DFT results

1. MgSnN₂ (P3m1): r²SCAN (remark: without LO-TO splitting) highest phonon wavenumber at q = 0 (without LO–TO splitting) 676 cm⁻¹
2. Ta2Nb2AsBi3 (C2): LDA density ρ 12.52 g/cm3, ⟨d_NN⟩ 2.710 Å, lattice parameter along the a axis 5.218 Å, b 12.21 Å, unit-cell parameter c 5.206 Å, lattice parameter β (conventional cell) 90.02 degrees
3. HfNiGe (F4̄3m), on the lattice of HfNiSn: PBE calculated energy band gap 0.4 eV
4. TbAs (Fm-3m): SCAN net magnetic moment μ 3.0 μ_B/atom
5. IrNiGeSi (Pmn2₁): SevenNet-l3i5 (machine-learned potential) enthalpy of formation -0.5 eV per atom
6. anhydrite (CaSO₄), +0.5% biaxial strain in the (100) plane: PBEsol lattice parameter along the a axis 6.980 Å, b 6.214 Å, unit-cell parameter c 7.038 Å, density ρ 2.962 g/cm3, ⟨d_NN⟩ 1.630 Å, shortest Ca–X distance (X in the first shell) 2.354 Å; vs measured: CaSO4 (Cmcm): a = 6.992, b = 6.24, c = 6.999 Å (diffraction, on the paper's own axes); unstrained CaSO4 (anhydrite, Cmcm): density = 3 g/cm³
7. rock-salt YAs: rSCAN DOS near E_F (about ±0.2 eV) 0.082 states/eV per atom
8. Ag6InPb (P4/mmm): LDA DOS near E_F (about ±0.2 eV) 0.281 states/eV per atom
9. ordered W₀.₂₅Mo₀.₇₅S₂ (P6̄m2), on the lattice of WMo3Se8: PBE harmonic mean of the directional hole effective masses 0.885 m_e
10. BaHfTi₂O₇ (Imma): SevenNet-0 (machine-learned potential) cell volume per atom 13 Å³ per atom
11. NiCu₂Zn (P4/mmm), -1% biaxial strain in the (001) plane: r²SCAN DOS near E_F (about ±0.2 eV) 0.269 states/eV per atom, ⟨v_F⟩ 6.430 10⁵ m/s, elastic strain energy 1.545 meV/atom, mean biaxial stress (tension positive) -2.139 GPa
12. ordered GeS₀.₅Se₀.₅ (R3̄m): optB88-vdW (remark: doubtful: the gap is so narrow that the bands may be inverted) harmonic mean of the directional hole effective masses 0.057 m_e
13. NiBe (Pm3̄m): revPBE DOS near E_F (about ±0.2 eV) 0.507 states/eV per atom, ⟨v_F⟩ 4.393 10⁵ m/s
14. IrCu₂Al (R3m), at 7.5 GPa: r²SCAN lattice parameter along the a axis 4.074 Å, unit-cell parameter c 20.58 Å, density ρ 11.66 g/cm3, ⟨d_NN⟩ 2.436 Å, shortest Al–X distance (X in the first shell) 2.420 Å, first-shell Al bond distance (max.) 2.898 Å
15. Ta₂SiS₂, nanosheet: PBEsol lattice parameter along the a axis 3.500 Å, ⟨d_NN⟩ 2.498 Å, thickness between the outermost atoms 5.880 Å
16. Hf₃ZrCN₃ (Pmm2), -1% biaxial strain in the (001) plane: PBEsol cell volume per atom 12 Å³ per atom